* BaCaAs₂ in P6̄m2, substitutional Si on the As site, 1 of 16 replaced: optB88-vdW (remark: doubtful: it includes the strain energy of another functional's geometry) substitutional energy 1.88 eV
* RhNi₂Zn₃ in P4/mmm, (101) face, 5.5 Å slab: DFT (PBEsol) E_vac − EF 4.66 eV
* scheelite-type CaMoO4 in I41/a, Pt substituting for Mo, 1 in 4: HISS theoretical energy gap between occupied and unoccupied states 2.149 eV, cell spin magnetic moment 2 Bohr magnetons, largest on-site spin moment 0.701 Bohr magnetons
* SnZnO2 in Pm, (010) surface, 11.9 Å film: HSE06 hybrid DFT electron affinity (EA) 2.86 eV
* Ti₂MoPd in Fm3̄m, neutral N in an interstitial position, 32-atom cell, μi = μi(pure element): SevenNet-l3i5 (machine-learned potential) E_f -1.22 eV
* Ca₄MgAg₃ in P4/mmm, substitutional Au on the Ag site (site 2 of 3), 1 of 12 replaced: AM05 mean density of states in a window of roughly ±0.4 eV centred on EF 0.734 states/eV per atom
* NaP2SbS6 in P21, As substituting for P (site 1 of 2), 1 in 8: MACE-MPA-0 (machine-learned potential) substitutional energy 0.95 eV
* Ir2Co5 in R-3m, (11-20) surface, 5.2 Å film: DFT (PBEsol) magnetization M 1.36 μB/atom
* Cs₂InBr₅ in I4mm: r2SCAN meta-GGA Voigt–Reuss–Hill shear modulus 4.23 GPa, aggregate Young's modulus Y (VRH) 11.13 GPa, single-crystal elastic constant C11 14.33 GPa, single-crystal elastic constant C12 6.63 GPa, single-crystal elastic constant C13 8.68 GPa, single-crystal elastic constant C33 14.52 GPa
* La₂AlGaO₆ in P2₁/c: DFT (PBEsol) (remark: doubtful) harmonic average of the effective mass of holes over crystal directions 1.511 mₑ
* NbRu₂Fe in P4/mmm, neutral Ru monovacancy, calculated in a cell of 32 atoms: BEEF-vdW mean density of states in a window of roughly ±0.4 eV centred on EF 0.857 states/eV per atom, spin polarization near the Fermi level -32.86 %, cell spin magnetic moment 32.69 Bohr magnetons, largest on-site spin moment 3.131 Bohr magnetons
* ZrVO₄ in C2/m: DFT (PBEsol) heat of formation -2.89 eV/atom
* HfRhNi₄ in F4̄3m: WC mean density of states in a window of roughly ±0.4 eV centred on EF 1.437 states/eV per atom
* BaCaAg₂TeSF₂ in Imm2: DFT (PBEsol) (remark: doubtful: the cell and its end members may not have kept one structure) mixing enthalpy with respect to P4mm BaCaAg₂Te₂F₂ and P4mm BaCaAg₂S₂F₂ 23.66 meV/atom
* TiNb₂Mo₃ in P4/mmm, (110) face, 6.7 Å slab: r2SCAN meta-GGA surface energy per unit area 2.60 J m⁻²
* M-yttrium tantalate, substitutional Pd on the Y site, 1 of 4 replaced: DD-r2SCANH theoretical widest DOS gap near the Fermi level EF 2.840 eV, theoretical energy gap between occupied and unoccupied states 2.840 eV, cell spin magnetic moment 1 Bohr magnetons, largest on-site spin moment 0.694 Bohr magnetons [experiment: undoped YTaO4 (C2/c): band gap 5.0 eV (transmittance)]